formula; symmetry; system; expt.; theory; volume per atom [Å3/atom]
GeCTe4; Cc; -; -; DFT-PBE; 33.1
NaNbS2; P6_3/mmc; ε_biax = -1.5% in the (0001) plane; unstrained NaNbS2 (P63/mmc): volume 17.81 Å³/atom (diffraction); DFT-PBE; 17.6
PtCu2Al3; P4/mmm; -; -; PET-OMat-S (machine-learned potential); 13.9
BaSnN2C2S2Cl2; Pm; ε_biax = -0.8% in the (001) plane; -; DFT-PBEsol; 21.2
AuScSe2; P3m1; ε_biax = +1.2% in the (11-20) plane; -; PET-OMAD-S (machine-learned potential); 25.4
CsB2C6; Amm2; -1.6% [010] uniaxial strain; -; DFT-PBE; 15.5
Ga2PSb; P-4m2; -; -; SCAN; 24.2
Hf4ZnSn; C2/m; +1.5% biaxial strain in the (001) plane; -; revPBE; 21.7
CdMnSe2; R-3m; -1.5% [0001] uniaxial strain; -; MACE-MPA-0 (machine-learned potential); 22.1
W2MoN3; P-6m2; ε_biax = -2% in the (0001) plane; -; DFT-PBE; 10.1
Sn5O6; P2_1/c; +2% [001] uniaxial strain; -; MACE-MPA-0+D3(BJ) (machine-learned potential); 17.8
MgB2Cl8; P-3m1; -; -; PET-OMat-S+D3(BJ) (machine-learned potential); 24.5
cubic BAs; F-43m; -; volume 13.63 Å³/atom (diffraction); DFT (LDA); 13.3
KYCuO3; Imm2; -; -; DFT-r2SCAN; 13.3
Nb2SSeTe2; P3m1; -; -; rev-vdW-DF2; 23.4
Sn5Si9; R3m; -; -; MACE-MPA-0 (machine-learned potential); 25.4
Sn2STe; Pm; -; -; DFT-PBEsol; 29.1
Bi3SbTe6; R3m; ε_biax = -1% in the (0001) plane; -; GFN1-xTB (tight binding); 30.0
BiCuSeO; P4/nmm; ε_biax = -1% in the (110) plane; -; PET-OMat-S (machine-learned potential); 17.5
HgZnS2; P3m1; -; -; PET-OMAD-S+D3(BJ) (machine-learned potential); 21.4
MgCuO2; P-6m2; -1% biaxial strain in the (0001) plane; -; DFT (LDA); 10.4
HfTiO4; I-4m2; -; -; MACE-MPA-0+D3(BJ) (machine-learned potential); 12.8
HfMoN2; P-6; +3% [0001] uniaxial strain; -; WC; 11.7
Zr2CrSi6; C222; ε_biax = -3.6% in the (100) plane; -; DFT-PBE; 14.4